First-principles data

## magnesium metagermanate ilmenite
HSE results
calculated energy band gap: 6.02 eV
experiment: MgGeO3 (Pbca): optical gap 5.68 eV (polycrystal, 295 K, diffuse reflectance)

## U$_3$ReO$_{12}$ (Im$\bar{3}$m)
GGA-PBEsol results
mean atomic volume: 16.6 Å³ per atom

## Ba$_4$YAsO$_8$ (Cmmm)
MVS results
m$_e$*: 0.55 m_e

## Pd$_3$ZnO$_6$ (Cmmm), -1% uniaxial strain along [010]
HSE results
lowest photon energy hν with α ≥ 10 μm⁻¹: 2.691 eV
optical reflectivity at a wavelength of 589 nm: 28.84 %
real part of the complex refractive index at 589 nm: 3.292
optical constant k at λ = 589 nm: 0.288
real part of the complex refractive index at 193 nm: 1.824
optical constant k at λ = 193 nm: 1.320